According to SevenNet-l3i5 (machine-learned potential), YPd2SiP in I4mm, No. 107 has a bulk modulus K of 135 GPa. At the DFT-r2SCAN level, tetrataenite (NiFe) shows a C13 of 152.7 GPa, a C33 of 300.6 GPa, a C44 of 116.1 GPa, a maximum atom-resolved spin moment of 2.956 μ_B, a Hill-averaged Poisson ratio of 0.318 and a longitudinal acoustic velocity (polycrystalline average) of 5.933 km s⁻¹. As measured, NiFe (alloy, Fm-3m) has an ordered moment of 2.6 μB (for Fe, neutron diffuse scattering).